InAlAsSb [R3m, #160], [0001] axis strained uniaxially by -1.5% | PBE+D3(BJ) | V/N 28.9 Å³ per atom
C14 ZrCr2 [P63/mmc, #194] | r²SCAN | V/N 15.0 Å³ per atom; vs experiment: volume = 15.54 Å³/atom (diffraction)
dinickel silicide [Pnma, #62] | r²SCAN | theoretical bandgap energy 0.00 eV; vs experiment: band gap = 0 eV (metallic, no gap)
Rb2Co2Nb4O13 [C2/m] | r²SCAN | largest atomic spin magnetic moment 2.690 μ_B